Calculated properties

Formula, Symmetry, System, Functional, Result, experiment
tetragonal CuZr2, I4/mmm, "(110) surface, 6.8 Å film", DFT-LDA, work function φ 4.17 eV, -
orthorhombic Au2PbP2, Cmcm, -, GGA-PBE, D(E) averaged from about 0.4 eV below to about 0.4 eV above E_F 0.325 states/eV per atom, -
zinc-blende CuCl, F-43m, -, r²SCAN, isotropic aggregate V_P 4.023 km/s; aggregate shear-wave velocity V_S 1.469 km/s; Debye temperature from elastic wave velocities 185.4 K, "longitudinal speed of sound 3.512 km/s (zincblende, Hill average from single-crystal stiffnesses, ultrasonic pulse), transverse speed of sound 1.456 km/s (zincblende, Hill average from single-crystal stiffnesses, ultrasonic pulse), Debye temperature 240 K (sphalerite, 300 K)"
monoclinic MgHfRe2Fe2, Pm, "neutral point defect Vac_Re (site 3 of 4), 36-atom cell", r²SCAN, D(E) averaged from about 0.4 eV below to about 0.4 eV above E_F 0.729 states/eV per atom; spin polarisation in the vicinity of the Fermi level -1.99 %; largest on-site spin moment 2.271 μB, -
monoclinic Ta2NbAl9, C2/m, "(100) surface, 13.6 Å film", DFT-LDA, γ_surf 1.91 J/m2, -
monoclinic AgCu, C2/m, "(001) surface, 12.9 Å film", GGA-PBEsol, D(E) averaged from about 0.2 eV below to about 0.2 eV above E_F 0.324 states/eV per atom, -
cubic Li6ZnCl8, Fm-3m, "neutral point defect Zn_Li, 30-atom cell, from the pure elements", GGA-PBE, formation energy 3.83 eV, -
CuPt-ordered In2SbAs, -, "(11-20) surface, 4.4 Å film", HSE, calculated energy band gap 1.94 eV, "InAs0.50Sb0.50 (alloy, zinc blende, F-43m): band gap 0.11 eV (film, 5 K, magneto-infrared transmission)"